Simulation summary

r²SCAN gives Sr3Al3Si2SbO14 (P321) (-0.75% biaxial strain in the (0001) plane) an atomic volume of 12.6 Å³ per atom.
PBEsol gives LiLa2AgO2S2 (P-4m2) an atomic volume of 17.5 Å³ per atom.
PBEsol predicts that V₃Sb (Pm3̄n, No. 223) (on the lattice of Nb3Sb) has a computed Eg of 0.00 eV. When unstrained V3Sb (A15, Pm-3n) is measured, the band gap is 0 eV (a metal, no gap).
PET-MAD-S 1.6 (machine-learned potential) predicts that germanium diselenide (GeSe₂) (Pa3̄, No. 205) (remark: doubtful: it includes the strain energy of another functional's geometry) has an enthalpy of formation of -0.03 eV atom⁻¹. Experiment gives GeSe2 (phase not stated) a formation enthalpy of -93.2 kJ/mol, or -0.32198 eV/atom (298.15 K).
PBEsol gives AgNaIn₂Te₄ (I4̄2m, No. 121) an atomic volume of 35.1 Å³ per atom.
rev-vdW-DF2 gives VSn₃S₇Te (P3m1, No. 156) an enthalpy of formation of -0.49 eV atom⁻¹.
r²SCAN predicts that ZrNiAl-type GdPdAl has a C13 of 85.72 GPa, a C33 of 142.2 GPa, a C44 of 48.70 GPa, a largest on-site spin moment of 7.193 μ_B, a Poisson's ratio (Hill) of 0.336 and a longitudinal sound speed in the polycrystalline material of 4.253 km/s.
r²SCAN gives Y₂CuGe₆ (Amm2, No. 38) an atomic volume of 19.4 Å³ per atom.
PBEsol gives K2NiF4-type Ba₂ZrO₄ a median energy of optical excitations of 8.079 eV.
PBEsol predicts that LuYAl6 (P4/mmm) has a computed Eg of 0.00 eV.
DD-r²SCANH gives CaPdO₃ (P6₃/mmc, No. 194) (at 4 GPa) a computed Eg of 3.26 eV.
PBEsol gives Zr₂TaMn₃ (P4/mmm, No. 123) (-0.8% uniaxial strain along [001]) an atomic volume of 14.9 Å³ per atom.
r²SCANh gives wurtzite-stannite Cu2HgGeS4 (Pmn21) (at 12 GPa) a computed minimum direct energy gap of 1.507 eV. Measurements on Cu2HgGeS4 (high-temperature orthorhombic, Pmn21) at ambient pressure find a band gap of 1.6 eV.
PBEsol predicts that RbUO₃Cl (P2₁/m, No. 11) (remark: without LO-TO splitting) has a highest-frequency Γ mode without LO–TO splitting of 820 cm^-1.
PBEsol predicts that BaCd2P2 (P-3m1) (+1.5% biaxial strain in the (11-20) plane) (remark: without LO-TO splitting) has a highest-frequency Γ mode without LO–TO splitting of 251 cm^-1. Experiment gives unstrained BaCd2P2 (P-3m1) a highest zone-centre phonon of 262 cm⁻¹ (powder, Raman).
PBEsol predicts that Cd₄PbTe₅ (R3̄m, No. 166) (at 3 GPa) (remark: doubtful) has a near-Fermi-level density of states (DOS, window half-width ≈ 0.2 eV) of 0.286 states/eV per atom.
r²SCAN gives Sr₆TeS₄Se (C2/m, No. 12) (at 1.5 GPa) (remark: doubtful) an average electron effective mass of 0.40 m₀.
LDA predicts that CdSe (R-3m) has a computed minimum direct energy gap of 0.578 eV. Experimentally, CdSe (hexagonal, P63mc) has a band gap of 1.74 eV.
r²SCAN gives MoCo₇ (P6̄m2, No. 187) (remark: doubtful) a C13 of 134.9 GPa, a C33 of 256.0 GPa, a C44 of 91.20 GPa, a largest on-site spin moment of 2.018 μ_B, an orbital magnetic moment of the most magnetic element of 0.072 μ_B and a Poisson's ratio (Hill) of 0.321.
r²SCAN gives TiNbSb (P4/nmm, No. 129) a mass density of 7.791 g/cm^3, a mean nearest-neighbour distance of 2.873 Å, an a-axis lattice constant of 3.560 Å, a lattice constant c of 8.830 Å and a minimum nearest-neighbour distance for Nb of 2.888 Å.
PBEsol gives Fe₂AgSe₂ (I4/mmm, No. 139) a net magnetization of 0.77 μB per atom.
BEEF-vdW gives gallium (Ga) (R3̄m, No. 166) (-2.25% biaxial strain in the (0001) plane) an atomic volume of 22.7 Å³ per atom. In the lab, unstrained Ga (Cmcm) shows a volume of 18.63 Å³/atom (220 K, diffraction).
MACE-MPA-0 (machine-learned potential) gives PbTe3 (P4/nmm) an incompressibility of 38 GPa.
PET-MAD-S 1.6 (machine-learned potential) predicts that SrB₂S₄ (Cccm, No. 66) (remark: without LO-TO splitting) has a highest-frequency Γ mode without LO–TO splitting of 815 cm^-1.